Calculated properties

Task: estimate the r2SCAN+U result for molybdic anhydride (MoO₃) [P4/ncc, tetragonal].
Answer: volume 13.6 Å³ per atom
When MoO3 (Pnma) is measured, the volume is 12.68 Å³/atom (diffraction).

Task: estimate the r2SCAN result for NbTcAl [Cmcm].
Answer: volume 15.7 Å³ per atom

Task: estimate the r2SCAN result for MnNi2Ir [P4/mmm].
Answer: volume 12.1 Å³ per atom

Q: What does r2SCAN give for KRh₂Sb₂ [I4/mmm, tetragonal]?
A: The volume is 25.2 Å³ per atom.

Task: estimate the r2SCAN+rVV10 result for ScAl(OH)6 [R-3].
Answer: volume 7.7 Å³ per atom

Q: What does r2SCAN give for Co₂LiS₄V [Fmm2, orthorhombic]?
A: The volume is 19.7 Å³ per atom.

Q: What does HSEsol give for K3SbTe3 [P213]?
A: The volume is 39.3 Å³ per atom.
Experimentally, it has a volume of 40.09 Å³/atom (diffraction).

Q: What does r2SCAN+rVV10 give for I₄STaTl [C2, monoclinic]?
A: The volume is 35.6 Å³ per atom.

Q: What does r2SCAN give for Cu₂Ni₃Y [P6/mmm, hexagonal]?
A: The volume is 13.6 Å³ per atom.

Task: estimate the PBE result for Cs6Rb3GdTe6 [P1].
Answer: volume 60.6 Å³ per atom

Q: What does r2SCAN give for LiScSn [P6₃/mmc, hexagonal]?
A: The volume is 20.3 Å³ per atom.

Task: estimate the r2SCAN+rVV10 result for BrI₆Ta₃ [I4/m, tetragonal].
Answer: volume 33.0 Å³ per atom